DFT results

Calculations on the La-Ni-In compound LaNi4In [Cmmm] with r2SCAN yield a shear modulus μ of 53.5 GPa, an elastic modulus of 141 GPa, a Poisson's ratio of 0.32, a density of 8.54 g/cm^3, a bulk modulus −V(∂P/∂V) of 128 GPa and a universal elastic anisotropy index of 0.95. Calculations on the Ba-Au-Al compound Ba2Au5Al5 [Amm2] with r2SCAN yield a shear modulus μ of 37.7 GPa, an elastic modulus of 97.9 GPa, a Poisson's ratio of 0.30, a density of 9.00 g/cm^3, a bulk modulus −V(∂P/∂V) of 81.1 GPa and a universal elastic anisotropy index of 0.15. Calculations on MoPt [P4/mmm] with r2SCAN yield a shear modulus μ of 160 GPa, an elastic modulus of 404 GPa, a Poisson's ratio of 0.26, a density of 15.9 g/cm^3, a bulk modulus −V(∂P/∂V) of 285 GPa and a universal elastic anisotropy index of 1.1. When MoPt (phase not stated) is measured, the density is 15.7 g/cm³ (approximate). With r2SCAN+rVV10, we obtain for the copper indium telluride CuInTe2 [R3m] a shear modulus μ of 19.1 GPa, an elastic modulus of 50.8 GPa, a Poisson's ratio of 0.33, a density of 6.05 g/cm^3, a bulk modulus −V(∂P/∂V) of 49.9 GPa and a universal elastic anisotropy index of 0.90. Experiment gives CuInTe2 (I-42d) a bulk modulus of 45 GPa (at room temperature). Experiment gives CuInTe2 (chalcopyrite, I-42d) a Young's modulus of 64 GPa (ultrasound) and a density of 6.1 g/cm³. Experiment gives CuInTe2 (I-42d) a Poisson's ratio of 0.313. With r2SCAN, we obtain for the calcium nickel ruthenium silicide Ca2Ni3RuSi4 [P-4m2] a shear modulus μ of 67.4 GPa, an elastic modulus of 172 GPa, a Poisson's ratio of 0.27, a density of 5.10 g/cm^3, a bulk modulus −V(∂P/∂V) of 126 GPa and a universal elastic anisotropy index of 0.23. Calculations on the La-Pd compound LaPd7 [Fm-3m] with r2SCAN yield a shear modulus μ of 38.9 GPa, an elastic modulus of 107 GPa, a Poisson's ratio of 0.38, a density of 11.1 g/cm^3, a bulk modulus −V(∂P/∂V) of 146 GPa and a universal elastic anisotropy index of 2.1. With r2SCAN+U, we obtain for MgV2O10P2 [P21/c] a shear modulus μ of 60.0 GPa, an elastic modulus of 151 GPa, a Poisson's ratio of 0.26, a density of 3.39 g/cm^3, a bulk modulus −V(∂P/∂V) of 98.8 GPa and a universal elastic anisotropy index of 0.60. With r2SCAN, we obtain for Zr2AgAu2 [P4/mbm] a shear modulus μ of 49.9 GPa, an elastic modulus of 133 GPa, a Poisson's ratio of 0.34, a density of 11.3 g/cm^3, a bulk modulus −V(∂P/∂V) of 137 GPa and a universal elastic anisotropy index of 0.31.